Calculated properties

orthorhombic CrMo3C2 (space group Fmm2) by LAK -> calculated band gap 0.0 eV
TiCo (space group Cmcm) by DFT (LDA) -> calculated band gap 0.0 eV [observed: TiCo (Pm-3m): band gap 0 eV (a metal, no gap)]
orthorhombic TiPSe (space group Immm), (100) face, 10.0 Å slab by DFT (PBEsol) -> calculated band gap 0.0 eV
trigonal Nb4W3Mo2 (space group P-3m1), (10-10) face, 11.7 Å slab by hybrid DFT (HSE06) -> calculated band gap 0.0 eV
cubic RuPdGa2 (space group Fm-3m), (110) face, 6.4 Å slab by HSEsol -> calculated band gap 0.0 eV
CaBi, (10-10) film, about 13 Å thick, with Ba for the outermost Ca by hybrid DFT (HSE06) -> calculated band gap 0.0 eV
monoclinic In2GaSb3 (space group C2/m), (001) face, 16.8 Å slab by hybrid DFT (HSE06) -> calculated band gap 0.0 eV
Ti2MoAu (space group P4/mmm), (110) surface, 11.3 Å film by hybrid DFT (HSE06) -> calculated band gap 0.0 eV
trigonal Sr2CaO3 (space group P-3m1), (10-10) face, 9.2 Å slab by hybrid DFT (HSE06) -> calculated band gap 2.0 eV
Sr2SnO4 (space group Fddd) by r2SCAN+rVV10 -> calculated band gap 3.0 eV [observed: Sr2SnO4 (Cmce): optical gap 4.6 eV (roughly, at an unstated temperature, by optical absorption)]
HfZr2Zn3 (space group P4/mmm), (110) surface, 4.6 Å film by hybrid DFT (HSE06) -> calculated band gap 0.0 eV
nadorite (PbSbO2Cl) by hybrid DFT (HSE06) -> calculated band gap 2.8 eV
monoclinic TaNbGe4 (space group C2/m), (100) face, 8.5 Å slab by DFT (r2SCAN) -> calculated band gap 0.0 eV
CaTl3 (space group Pm-3m), (111) surface, 11.0 Å film by DFT (PBEsol) -> calculated band gap 0.0 eV [observed: bulk CaTl3 (Pm-3m): band gap 0 eV (a metal, no gap)]
Ti3Ni2 (space group P4/mmm), (110) surface, 4.2 Å film by hybrid DFT (HSE06) -> calculated band gap 0.0 eV
SrCrMn2F8 (space group Cmmm), (100) surface, 7.0 Å film by HSEsol (remark: not the ground state) -> calculated band gap 2.4 eV
tetragonal Rb4HfTe4 (space group I-42m), (110) face, 10.5 Å slab by hybrid DFT (HSE06) -> calculated band gap 2.9 eV
AuSn3Sb (space group P21/c), (001) surface, 11.9 Å film by r2SCAN+rVV10 -> calculated band gap 0.0 eV
tetragonal MnCo2Al3 (space group P4/mmm), (110) face, 4.0 Å slab by HSE12s -> calculated band gap 0.0 eV
monoclinic Y2ZnGe (space group C2/m) by hybrid DFT (HSE06) -> calculated band gap 0.0 eV
Pb3SnSe3Te (space group P4mm) by HISS -> calculated band gap 0.2 eV
TiPt2, film, in (010) orientation,, thickness of about 8 Å, with substitution of the outermost Pt by Ni by DFT (PBEsol) -> calculated band gap 0.0 eV
tetragonal Ta3Ni2 (space group I4/mmm), (110) face, 8.9 Å slab by hybrid DFT (HSE06) -> calculated band gap 0.0 eV
tetragonal Mg2ZnN2 (space group I4/mmm), (110) face, 13.3 Å slab by hybrid DFT (HSE06) -> calculated band gap 1.8 eV